Computed values

When Fe₂HfYCGe₂ (Cm) is calculated with DFT-LDA, the density of states within about 0.2 eV of the Fermi level is 0.515 states/eV per atom.
We ran rev-vdW-DF2 on Y₃PSb₂ (P3̄m1) ((0001) biaxial strain, ε = -0.75%) and found that its density of states within about 0.2 eV of the Fermi level is 0.176 states/eV per atom.
When AlFe₃ (Fm3̄m) (under uniaxial strain of +1.5% in the [110] direction, other dimensions fixed) is calculated with DFT (r2SCAN), the density of states within about 0.2 eV of the Fermi level is 0.922 states/eV per atom, the mean Fermi velocity is 3.073 10⁵ m/s, the spin polarisation near the Fermi level is -64.13 % and the largest spin moment on one atom is 2.692 μB. When unstrained AlFe3 (D03, Fm-3m) is measured, the ordered moment is 2.14 μB (for Fe, the other Fe site, not Fe1).
When InAg2Sb (P21/m) is calculated with r2SCAN+rVV10, the density of states within about 0.2 eV of the Fermi level is 0.334 states/eV per atom.
When TiTa4Fe5 (P4/mmm) (-2.4% biaxial strain in the (001) plane) is calculated with DFT (PBEsol) (remark: doubtful), the density of states within about 0.2 eV of the Fermi level is 0.809 states/eV per atom, the spin polarisation near the Fermi level is 60.09 % and the energy relative to the unstrained cell is 16.34 meV/atom.
When MnKAs (P4/nmm) (constrained to the BaMnAs lattice) is calculated with rev-vdW-DF2, the density of states within about 0.2 eV of the Fermi level is 0.755 states/eV per atom, the spin polarisation near the Fermi level is -32.66 % and the largest spin moment on one atom is 1.961 μB. Experiment gives unstrained MnKAs (P4/nmm) an ordered moment of 4.03 μB (powder, for Mn, 14 K, neutron diffraction).
We ran TASK on Rh₃Hf₂ (I4/mmm) and found that its density of states within about 0.2 eV of the Fermi level is 0.533 states/eV per atom.
When CrRu2ZnN (P4/mmm) is calculated with AM05, the density of states within about 0.2 eV of the Fermi level is 0.658 states/eV per atom, the spin polarisation near the Fermi level is 28.74 % and the largest spin moment on one atom is 2.030 μB.